First-principles data

| formula | space group | case | theory | remark | result | measured |
|---|---|---|---|---|---|---|
| Ba2AgScO4 | P4/mmm | (001) surface | r2SCAN | may be polar | surface energy per unit area 1.04 J m-2 | - |
| CdGeNa | P2_1/c | (100) surface | r2SCAN | - | E_vac − EF 3.32 eV | - |
| Ag2In2S5Zn | Cm | - | r2SCAN | - | bulk modulus B 62 GPa | - |
| kesterite Cu2Se4SnZn | I-4 | - | r²SCAN+rVV10 | without spin-orbit coupling | calculated electronic band gap 0.08 eV | band gap = 1.0 eV |
| Mg8ZnN6 | P63/mcm | B on N's site | r²SCAN, against HSE06's band edges | - | trap depth of the deepest defect level, relative to the nearest band edge 0.82 eV | - |
| Co3Ga2 | P4/mmm | - | r2SCAN | the magnetic order is undecided | net magnetization 0.48 Bohr magnetons per atom | - |
| ordered Mg0.5Cd0.5GeP2 | I-4 | - | HSE06 with spin-orbit coupling where it matters, averaged at 300 K, over all directions | - | average hole effective mass (HSE06) 0.50 m₀ | - |
| BiSeTe | C2/m | - | r²SCAN+D4 | - | ΔEf -0.28 eV atom⁻¹ | - |